compound, space group, case, method, result, measured
OsHBr6, C2/m, -, r2SCAN+D3(BJ), magnetic moment 0.00 μB per atom, -
chalcopyrite MgSiAs2, -, (001) in-plane biaxial strain of +1.5%, HSE06 hybrid DFT, strain normal to the (001) plane -2.171 %, -
Ta2MoCo, P4/mmm, -, r2SCAN+rVV10, calculated band gap 0.00 eV, -
Y3AuZn2, P-3m1, -, r2SCAN+SOC, formation energy -0.60 eV per atom, -
In3GaS3Se3, R3, -3% biaxial (0001) strain at constant perpendicular cell length, HSE12, calculated band gap 1.03 eV, -
Cd3MgSeTe3, R3m, -, PET-OMAD-S (machine-learned potential), elastic constant C44 11.66 GPa; Poisson's ratio (Hill average) 0.353; longitudinal speed of sound in a polycrystal 3.339 km/s; transverse speed of sound in a polycrystal 1.593 km/s; elastic Debye temperature 167.4 K, -
Zn3CdS2Se2, Cm, -, DFT (PBEsol), hole mass (harmonic mean over directions) 0.313 m_e; shear modulus (Hill average) 25.65 GPa; Young's modulus (Hill average) 68.18 GPa; highest zone-centre vibration of the computed cell 308.0 cm⁻¹; energy of mixing from Cd2SSe and Zn2SSe in the Cm structure 8.594 meV/atom; Poisson's ratio (Hill average) 0.329, -
TiMo5Si4, P4/mmm, -, MACE-MPA-0 (machine-learned potential), elastic constant C44 44.82 GPa; Poisson's ratio (Hill average) 0.354; longitudinal speed of sound in a polycrystal 6.255 km/s; transverse speed of sound in a polycrystal 2.974 km/s; elastic Debye temperature 408.3 K, -
CaTiPt2Al, I-4m2, -, HSE06 hybrid DFT, formation energy -1.00 eV per atom, -
Cd3Zn4Se7, R3m, (0001) in-plane biaxial strain of -2%, r2SCAN+D4, volume 24.3 Å³ per atom, -
PtTe2, Fd-3m, -, HSE06 hybrid DFT, calculated band gap 0.32 eV, "PtTe2 (1T monolayer, P-3m1): band gap = 0.51 eV (monolayer, film, scanning tunneling spectroscopy)"
HfZrO4, C2/m, -, vdW-DF3-opt2, calculated band gap 4.14 eV, -